Computed values

r²SCAN gives P substituting for N (site 2 of 6) in Hf6ZrCN6 (Cm) (1 in 18) (remark: doubtful) a substitution energy of 3.12 eV.
r²SCAN gives the neutral Mg_Au defect (4-fold site) in Sr2MgAu3Al4 (P-4m2) (30 atoms per supercell) a density of states within about 0.4 eV of the Fermi level of 0.459 states/eV per atom.
PBEsol+DMFT gives the Co_Ni defect in CsCl-type NiMn (1/16 substitution) a largest lasting moment of a d shell in the paramagnet of 3.542 μB and a largest instantaneous moment of a d shell of 3.691 μB.
HSE03 gives alpha-tellurium(IV) oxide (P41212) a calculated smallest direct gap of 3.955 eV. In the lab, it shows a smallest direct gap of 3.79 eV (alpha-TeO2 (paratellurite), powder, diffuse reflectance spectroscopy).
r²SCAN gives BaAg2Al2 (P4/nmm) a volume of 23.8 Å³ per atom.
DFT-LDA predicts that a freestanding sheet of Cu2CrS4 (P-42m) (2-layer) has an electron affinity of 5.41 eV.
HSE gives the Lu_La defect in LiLa2FeO6 (R-3) (1/8 substitution) (remark: not the ground state) a substitution energy of 0.74 eV.
HSE predicts that InGa2As2Sb (Imm2) (remark: doubtful: it includes the strain energy of another functional's geometry) has a formation energy of -0.33 eV per atom.